First-principles data

| Compound | Symmetry | Case | Method | Remark | Result | measured |
|---|---|---|---|---|---|---|
| rhombohedral HgGaAsS | R3m, #160 | - | r²SCAN | doubtful | κ$_{ph}$ ∥ c at room temperature 2.194 W/(m·K) | - |
| trigonal RbNaZn$_{2}$Sb$_{2}$ | P$\bar{3}$m1, #164 | - | GAM | without LO-TO splitting | ω$_{max}$(Γ) 182 1/cm | - |
| hexagonal ZrMoC$_{2}$ | P6$_{3}$/mmc, #194 | - | r²SCAN | - | atomic volume 11 Å3/atom | - |
| tetragonal KCuC$_{2}$ | P4/mmm, #123 | - | HSE06 | - | calculated minimum vertical band gap 3.139 eV; harmonic average of the effective mass of holes over crystal directions 1.042 m_e; polycrystalline shear modulus in the Voigt-Reuss-Hill approximation 16.09 GPa; E$_{Hill}$ 41.41 GPa; second-order elastic constant C$_{11}$ 30.11 GPa; second-order elastic constant C$_{12}$ 12.27 GPa | - |
| delafossite AgAlO$_{2}$ | R$\bar{3}$m, #166 | - | LAK | - | atomic volume 11 Å3/atom | AgAlO2 (P63/mmc): volume 11.09 Å³/atom (diffraction) |
| TaVCu6Zn4 | I4/mmm | at 15 GPa | PBEsol | - | lowest optical-branch frequency at the BZ center (negative for an imaginary mode) 99.68 1/cm | - |
| tetragonal YAu$_{2}$Si$_{2}$ | I4/mmm, #139 | - | HSE06 | without LO-TO splitting | ω$_{max}$(Γ) 494 1/cm | - |
| rhombohedral MgRh$_{5}$ | R32, #155 | - | HSE06 | - | atomic volume 14 Å3/atom | - |